Computed values

Calculations on 2H-GeC with PET-MAD-S 1.6 (machine-learned potential) yield a volume of 11.9 Å³/atom.
With PBEsol, we obtain for face-centered cubic Pt a volume of 15.0 Å³/atom. When it is measured, the volume is 15.08 Å³/atom (diffraction).
Calculations on tetragonal ordered Ga₀.₄Al₀.₆P₀.₂As₀.₈ (I-4m2, #119) with PBEsol yield a volume of 22.3 Å³/atom.
Calculations on orthorhombic Ga₅AlAs₆ (C222, #21) with PBE yield a volume of 23.7 Å³/atom.
With PET-MAD-S 1.6 (machine-learned potential), we obtain for trigonal K₂TiF₆ (P-3m1, #164) a volume of 14.4 Å³/atom. Experimentally, K2TiF6 (P-3m1) has a volume of 14.63 Å³/atom (diffraction).
With r2SCAN+rVV10, we obtain for B1 MgO a volume of 9.2 Å³/atom. Experiment gives it a volume of 9.35 Å³/atom (300 K, diffraction).
Calculations on triclinic ordered YTa₀.₅Nb₀.₅O₄ (P-1, #2) with r2SCAN yield a volume of 13.1 Å³/atom.
With PET-OMAD-S (machine-learned potential), we obtain for monoclinic RhSi (P2₁/c, #14) a volume of 13.0 Å³/atom. Measurements on RhSi (P21/c) find a volume of 13.04 Å³/atom (diffraction).
With PET-OMAD-S (machine-learned potential), we obtain for rocksalt LiI a volume of 25.7 Å³/atom. Measurements on it find a volume of 27.00 Å³/atom (diffraction).
With MACE-MPA-0+D3(BJ) (machine-learned potential), we obtain for orthorhombic InSe (Pnnm, #58) a volume of 25.9 Å³/atom.
Calculations on zincite (ZnO) with SevenNet-0 (machine-learned potential) yield a volume of 12.4 Å³/atom. In the lab, ZnO (P63mc) shows a volume of 11.90 Å³/atom (293 K, diffraction).
Calculations on cubic ordered VCoSn₀.₇₅Si₀.₂₅ (P-43m, #215) with PET-OMat-S (machine-learned potential) yield a volume of 15.5 Å³/atom.
With MACE-MPA-0 (machine-learned potential), we obtain for monoclinic VW₂Si₃Ge₃ (Cm, #8) a volume of 14.2 Å³/atom.
Calculations on orthorhombic ordered Hf₀.₅Zr₀.₅C (Pmmn, #59) with PET-OMat-S (machine-learned potential) yield a volume of 12.8 Å³/atom.
Calculations on monoclinic ordered Al₀.₇₅Ga₀.₂₅P₀.₁₂₅As₀.₈₇₅ (Cm, #8) with PBE yield a volume of 23.2 Å³/atom.
Calculations on rhombohedral ordered PbSe₀.₃₇₅S₀.₁₂₅Te₀.₅ (R-3m, #166) with PBEsol yield a volume of 30.4 Å³/atom.
Calculations on monoclinic ordered Si₀.₅Sn₀.₅ (Pm, #6) with GFN1-xTB (tight binding) yield a volume of 26.0 Å³/atom.
Calculations on kesterite Ag₂ZnSiSe₄ with MACE-MPA-0 (machine-learned potential) yield a volume of 24.9 Å³/atom.
With SevenNet-l3i5 (machine-learned potential), we obtain for monoclinic WMo₂Ge₄Si₂ (C2/m, #12) a volume of 14.9 Å³/atom.
With PET-OMAD-S (machine-learned potential), we obtain for rhombohedral MgSnAs₂ (R3m, #160) a volume of 27.6 Å³/atom.
Calculations on tetragonal ordered Cs₀.₅Li₀.₅Br₀.₂₅Cl₀.₇₅ (P-4m2, #115) with PBEsol yield a volume of 28.8 Å³/atom.
With PBEsol, we obtain for orthorhombic PdNiGeSi (Pmn2₁, #31) a volume of 13.9 Å³/atom.
With PBE+D3(BJ), we obtain for monoclinic In₃Ga₃Se₂Te₄ (Cm, #8) a volume of 31.0 Å³/atom.
With PET-OMat-S (machine-learned potential), we obtain for CuAu-I ordered In₀.₅Ga₀.₅As (P-4m2, #115) a volume of 26.7 Å³/atom.